1. elpasolite Cs2KInF6 [Fm-3m], shear strain of +1.5% between the [110] and [001] directions: mBJ electron effective mass 0.87 electron masses
2. ZnSO4 [Pnma], uniaxially strained by -1.6% along [010]: GGA-PBEsol (remark: doubtful: the cell may not be fully relaxed) volume 11 Å³ per atom; vs measured: unstrained ZnSO4 (Pnma): volume 11.55 Å³/atom (diffraction)
3. 2H-WSe2 [P63/mmc], -3.6% biaxial strain in the (0001) plane: GFN1-xTB (tight binding) volume 18 Å³ per atom; vs measured: unstrained WSe2 (P63/mmc): volume 20.15 Å³/atom (diffraction)
4. GaAlN2 [P3m1], +2% biaxial strain in the (11-20) plane: GGA-PBEsol strain normal to the (11-20) plane -1.132 %
5. SnSiC2 [P6_3mc], -0.8% (0001) biaxial strain: GGA-PBE energy relative to the unstrained cell 2.166 meV/atom, mean in-plane stress, positive in tension -3.253 GPa
6. TaMn2Al [Fm-3m]: GGA-PBEsol (remark: without LO-TO splitting) highest zone-center phonon 348 cm⁻¹
7. Y2Sc4InN7 [I4mm]: MACE-MPA-0+D3(BJ) (machine-learned potential) shear modulus (Hill average) 137.6 GPa, Young's modulus (Hill average) 330.6 GPa, elastic constant C11 380.2 GPa, elastic constant C12 79.51 GPa, elastic constant C13 99.09 GPa, elastic constant C33 344.1 GPa
8. Ba2PbSnO6 [P4/mmm]: r²SCAN formation energy -2.2 eV per atom